Computed values

ordered ReS₀.₅SeTe₀.₅ (space group P3m1) by PBE+D3(BJ) => volume 19.7 Å3/atom
ZnLa₂TiO₆ (space group R3̄) by r²SCAN+rVV10 (remark: doubtful: it includes the strain energy of another functional's geometry) => formation energy from the elements -3.37 eV/atom
SnSeS, 2D slab, ε_biax = +0.75% in plane by RPBE => computed electronic band gap 0.97 eV
ordered In₀.₅Ga₀.₅N (space group P4̄m2) by SevenNet-0 (machine-learned potential) => Voigt–Reuss–Hill shear modulus 64.62 GPa, Young's modulus (Voigt–Reuss–Hill average) 168.1 GPa, elastic constant C11 243.8 GPa, elastic constant C12 54.71 GPa, elastic constant C13 115.8 GPa, elastic constant C33 205.7 GPa
Ga₂AlN₃ (space group P3m1), +3% axial strain along [112̄0] at fixed cross-section by DFT (LDA) (remark: without LO-TO splitting) => maximum zone-center phonon frequency (no LO-TO splitting) 743 1/cm
Na3BN2 (space group P21/c) by HSE06@PBE => computed electronic band gap 2.89 eV
Ag₆GaSn (space group Pmm2) by PET-MAD-S 1.6 (machine-learned potential) => volume 17.9 Å3/atom
ordered Ga₀.₇₅Al₀.₂₅P₀.₁₂₅As₀.₈₇₅ (space group P3m1) by DFT-PBE => effective mass of electrons 0.07 m_e
LiNi3Cu3Sn (space group Amm2) by SevenNet-0 (machine-learned potential) => Voigt–Reuss–Hill shear modulus 37.50 GPa, Young's modulus (Voigt–Reuss–Hill average) 102.8 GPa, Poisson's ratio (Hill) 0.371, longitudinal wave velocity of the polycrystalline aggregate 4.728 km s⁻¹, S-wave velocity of the polycrystalline material 2.141 km s⁻¹, Debye temperature (elastic) 309.8 K
γ-YDS (space group P2₁/c) by DFT-PBEsol => min. O–1NN distance 1.631 angstrom, longest O–neighbour distance in the first coordination sphere 1.646 angstrom
FeAu₄ (space group R3̄m) by DFT (r2SCAN) => magnetic moment per atom 0.64 μB/atom [measured: FeAu4 (alloy, Fm-3m): saturation moment per atom = 0.52 μB (saturation magnetisation at 5 K)]
NaLiTe (space group Pnma) by LAK (remark: doubtful: it includes the strain energy of another functional's geometry) => formation energy from the elements -1.07 eV/atom
ordered Hf₀.₅Zr₀.₅O₂ (space group P4̄m2) by RPBE => computed electronic band gap 4.31 eV
Si (space group Ia-3) by DFT (r2SCAN) => a-axis length 6.643 angstrom, density ρ 2.545 g/cm3, average nearest-neighbor distance 2.317 angstrom [measured: a = 6.636 Å (Si-III (BC8), metastable, recovered to ambient pressure), density = 2.559 g/cm³ (Si-III (gamma), cubic, metastable, after pressure release)]
TbNiAu₂Cu₈ (space group P6₃/mmc) by DFT-PBE => volume 14.2 Å3/atom
Se₃O₄ (space group Pmmm) by PBE+D3(BJ) => density ρ 4.033 g/cm3, average nearest-neighbor distance 1.912 angstrom, a-axis length 5.224 angstrom, unit-cell edge length b 6.063 angstrom, c-axis length 7.824 angstrom, first-shell ⟨d⟩ at the Se site 1.920 angstrom